Q: What does PBE+U give for Ba2NiZn2F10 in C2/m?
A: The formation energy per atom is -3.20 eV per atom.

Q: What does DFT (PBE) give for CaSi6N8 in Imm2 (remark: doubtful: it includes the strain energy of another functional's geometry)?
A: The formation energy per atom is -1.00 eV per atom.

Q: What does DFT (PBE) give for AgGaOSe in #160 (remark: doubtful: it includes the strain energy of another functional's geometry)?
A: The formation energy per atom is -0.43 eV per atom.

Task: estimate the DFT (PBE) result for lacunar spinel V4GaS8 in #216.
Answer: formation energy per atom -0.92 eV per atom

Q: What does SCAN give for spinel CdAl2O4 (remark: doubtful: it includes the strain energy of another functional's geometry)?
A: The formation energy per atom is -2.76 eV per atom.
In experiments on CdAl2O4 (Fd-3m), the formation enthalpy is -1917 kJ/mol (298 K, Kubaschewski's thermochemical tables).

Task: estimate the PET-OMat-S (machine-learned potential) result for VN in #189.
Answer: formation energy per atom -1.01 eV per atom
Measurements on VN (B1, Fm-3m) find a formation enthalpy of -217.3 kJ/mol.

Q: What does BLYP give for W6RuPt in #123?
A: The formation energy per atom is 0.12 eV per atom.

Task: estimate the MACE-MPA-0 (machine-learned potential) result for TbAg2Ga in #225.
Answer: formation energy per atom -0.33 eV per atom

Task: estimate the MACE-MPA-0 (machine-learned potential) result for Pt2Si in Fm-3m.
Answer: formation energy per atom -0.73 eV per atom
Experiment gives Pt2Si (I4/mmm) a formation enthalpy of -213 kJ/mol (298 K).

Q: What does DFT (r2SCAN) give for ScAlO3 in #15?
A: The formation energy per atom is -3.48 eV per atom.

Q: What does DFT (PBE) give for Ba2ZrSnO6 in #123 (remark: doubtful: it includes the strain energy of another functional's geometry)?
A: The formation energy per atom is -2.68 eV per atom.

Q: What does PBEsol+D3(BJ) give for InGa2As3 in #156?
A: The formation energy per atom is -0.20 eV per atom.

Task: estimate the PBE+rVV10L result for Sc3HfCu8 in #160 (remark: doubtful: it includes the strain energy of another functional's geometry).
Answer: formation energy per atom -0.16 eV per atom

Task: estimate the DFT (PBE) result for SnSSe in #12 (remark: doubtful: it includes the strain energy of another functional's geometry).
Answer: formation energy per atom -0.29 eV per atom

Task: estimate the DFT (r2SCAN) result for PbH2GeO4 in #122.
Answer: formation energy per atom -1.41 eV per atom

Task: estimate the rev-vdW-DF2 result for HfSi3C2Ge2 in #156.
Answer: formation energy per atom 0.08 eV per atom

Q: What does PBE+D3(BJ) give for Mg2PCl in #160?
A: The formation energy per atom is -0.87 eV per atom.

Q: What does DFT (PBE) give for K2Ge2CS in #156?
A: The formation energy per atom is 0.19 eV per atom.

Task: estimate the DFT (r2SCAN) result for Hf2NbN3 in #164 (remark: doubtful: it includes the strain energy of another functional's geometry).
Answer: formation energy per atom -1.73 eV per atom

Q: What does PET-OMat-S (machine-learned potential) give for ordered CoGe0.5Si0.5 in #51?
A: The formation energy per atom is -0.19 eV per atom.

Q: What does MACE-MPA-0+D3(BJ) (machine-learned potential) give for ordered Mg0.2Zn0.8O in #12?
A: The formation energy per atom is -1.78 eV per atom.

Task: estimate the DFT (PBE) result for CdSnO3 in Pnma.
Answer: formation energy per atom -1.28 eV per atom

Q: What does MACE-MPA-0 (machine-learned potential) give for Mg2PbZnTe4 in R3m?
A: The formation energy per atom is -0.60 eV per atom.

Q: What does DFT (LDA) give for NbCr2Ta3C6 in P3 (remark: doubtful: it includes the strain energy of another functional's geometry)?
A: The formation energy per atom is 0.05 eV per atom.